Cd4SiS6 in Cc by SevenNet-0 (machine-learned potential) => volume 24.2 Å³ per atom [expt.: volume = 22.78 Å³/atom (diffraction)]
Al4Se3S in R3m by PBEsol+D3 => theoretical smallest direct gap 2.196 eV
orthorhombic CrCdRbF6 in Imma by PBE+U => volume 17.4 Å³ per atom
trigonal Mo2W2Se5Te3 in P3m1, +3.6% shear, axes [11-20] and [1-100] by LDA (remark: doubtful: the gap is so narrow that the bands may be inverted) => mean electron mass 0.69 electron masses
TaSiC2 in P3m1 by PBEsol => density 7.950 g/cm³, mean distance to the nearest neighbour 1.960 Å, lattice constant a 3.214 Å, lattice constant c 10.88 Å, mean distance from the Ta site to its 4 nearest neighbours 2.062 Å
trigonal ScGe2SbTe5 in P3m1, +1.5% equibiaxial strain in (0001), other strain components zero by GLLB-SC => hole mass (harmonic mean over directions) 0.173 m_e
orthorhombic STO in Imma by revPBE => theoretical smallest direct gap 1.935 eV [expt.: SrTiO3 (perovskite, Pm-3m): smallest direct gap = 3.75 eV (ellipsometry)]
cubic SnTiCaPbO6 in F-43m by MACE-MPA-0 (machine-learned potential) => volume 12.9 Å³ per atom
B1 sodium iodide by LDA => theoretical band gap 3.91 eV [expt.: band gap = 5.9 eV (at an uncertain temperature)]
trigonal ZnMgO2 in P3m1, ordering with P3m1 symmetry, 17% of pairs unlike by MACE-MPA-0 (machine-learned potential) => volume 12.3 Å³ per atom
cubic NaK2AsCl6 in Fm-3m, at 1 GPa by r2SCAN+D3(BJ) => hole mass (harmonic mean over directions) 2.145 m_e
Hf3Zr5N8 in P3m1 by PBEsol (remark: doubtful: it includes the strain energy of another functional's geometry) => energy of formation -2.13 eV per atom
trigonal ZnCdO2 in P3m1 by MACE-MPA-0+D3(BJ) (machine-learned potential) => lowest optical phonon at the zone centre (negative if imaginary) 62.41 cm⁻¹
rhombohedral Al2CTe in R3m, -3% uniaxial deformation along [1-100] by PBEsol => volume 18.6 Å³ per atom
tetragonal PZT 50/50 in I4mm, +1% uniaxial deformation along [100] by PBE => volume 14.0 Å³ per atom
rhombohedral Hf2Ti4C5 in R-3m by PBEsol => density of states within about 0.4 eV of the Fermi level 0.467 states/eV per atom